{"compound": "Zn2NiO3", "space_group": "P-3m1", "system": "under biaxial strain of -3% in the (0001) plane", "method": "LDA", "maximum atom-resolved spin moment [μ_B]": 1.475}
{"compound": "PtNiSi2", "space_group": "Pmn21", "method": "SevenNet-0 (machine-learned potential)", "volume per atom [Å³ per atom]": 13.8}
{"compound": "alpha-titanium", "system": "uniaxial strain ∥ [11-20]: +4.5%", "method": "PBEsol", "N(E) within ~0.2 eV of EF [states/eV per atom]": 1.181, "average Fermi velocity [10⁵ m/s]": 2.636, "strain energy [meV per atom]": 9.400, "uniaxial tensile stress (negative in compression) [GPa]": 3.157}
{"compound": "PbF2 (lead fluoride)", "space_group": "Fm-3m", "system": "under biaxial strain of -3% in the (111) plane", "method": "GW (G0W0 from PBE)", "computed smallest direct gap [eV]": 6.544, "experiment": "unstrained PbF2 (CaF2 type, Fm-3m): band gap = 5.0 eV (approximate)"}
{"compound": "Mn2RuNbO6", "space_group": "R3", "method": "PBEsol", "remark": "not the ground state", "volume per atom [Å³ per atom]": 10.8}
{"compound": "KLaTi2O6", "space_group": "I-42m", "system": "under biaxial strain of +3% in the (001) plane", "method": "HSE06", "computed smallest direct gap [eV]": 3.265}
{"compound": "beta-BaZrP2O8", "method": "PBEsol", "cell parameter a [Å]": 5.280, "cell parameter along the c axis [Å]": 7.486, "mass per unit volume [g/cm^3]": 3.844, "average nearest-neighbour interatomic distance [Å]": 1.695}
{"compound": "Mg4Bi2BrCl", "space_group": "P2/m", "method": "PBE", "VRH Poisson's ratio": 0.370, "isotropic aggregate VP [km s⁻¹]": 3.400, "vt (polycrystal) [km s⁻¹]": 1.545, "Debye temperature derived from elastic moduli [K]": 159.9}
{"compound": "WTaAl2", "space_group": "P3m1", "method": "r2SCAN", "computed electronic band gap [eV]": 0.00}
{"compound": "Cu2TiPd", "space_group": "P4/mmm", "system": "cell parameters taken from Cu2ZrPd", "method": "revTPSS", "N(E) within ~0.2 eV of EF [states/eV per atom]": 1.144, "average Fermi velocity [10⁵ m/s]": 2.473}
{"compound": "ordered Hf0.25Zr0.75O2", "space_group": "I-42m", "system": "at a pressure of 12 GPa", "method": "SevenNet-l3i5+D3(BJ) (machine-learned potential)", "volume per atom [Å³ per atom]": 10.7}
{"compound": "TaWSe4", "space_group": "P-6m2", "method": "revPBE", "computed electronic band gap [eV]": 0.00}
{"compound": "ordered InSb0.5As0.5", "space_group": "P-4m2", "method": "PBEsol", "remark": "doubtful", "mass per unit volume [g/cm^3]": 5.639}
{"compound": "Hf5Al2C3", "space_group": "R-3m", "system": "at a pressure of 12 GPa", "method": "PBE", "volume per atom [Å³ per atom]": 14.8}
{"compound": "TiNbAlC", "space_group": "P-6m2", "system": "under biaxial strain of -1% in the (0001) plane", "method": "PBEsol", "volume per atom [Å³ per atom]": 13.7}
{"compound": "BaSrCoNiO5", "space_group": "Pmmm", "method": "PBE", "cell parameter a [Å]": 3.763, "b lattice parameter [Å]": 5.579, "cell parameter along the c axis [Å]": 5.595, "mass per unit volume [g/cm^3]": 5.975, "average nearest-neighbour interatomic distance [Å]": 2.065, "shortest Sr nearest-neighbour distance [Å]": 2.697}
{"compound": "Y2Ga3AlN6", "space_group": "P3m1", "system": "cell parameters taken from Sc2Ga3AlN6", "method": "PBE0", "computed smallest direct gap [eV]": 3.005}
{"compound": "Nb2WMoSe8", "space_group": "Imm2", "system": "under biaxial strain of +1% in the (010) plane", "method": "GFN1-xTB (tight binding)", "volume per atom [Å³ per atom]": 18.8}
{"compound": "ordered MoSe1.5Te0.5", "space_group": "P3m1", "system": "under biaxial strain of -1% in the (0001) plane", "method": "rev-vdW-DF2", "computed smallest direct gap [eV]": 1.218, "experiment": "MoSe1.5Te0.5 (alloy, P63/mmc): optical gap = 1.42 eV (1 layer, photoluminescence peak)"}
{"compound": "Hf2CS2", "space_group": "I4/mmm", "method": "PET-MAD-S 1.6 (machine-learned potential)", "remark": "doubtful: it includes the strain energy of another functional's geometry", "E_form [eV atom⁻¹]": -1.02}
{"compound": "Na3AgH4O4", "space_group": "Cm", "system": "uniaxial strain ∥ [010]: -2.25%", "method": "PBEsol", "volume per atom [Å³ per atom]": 10.3}
{"compound": "AlN", "space_group": "F-43m", "method": "GW (G0W0 from PBE)", "computed electronic band gap [eV]": 4.63, "experiment": "band gap = 5.34 eV (zinc blende, indirect)"}
{"compound": "Sn2GeSiO8", "space_group": "P2/m", "method": "PBEsol", "electron band mass [m₀]": 0.23}
{"compound": "Tl2BC2", "space_group": "I4/mmm", "method": "r2SCAN+SOC", "volume per atom [Å³ per atom]": 15.3}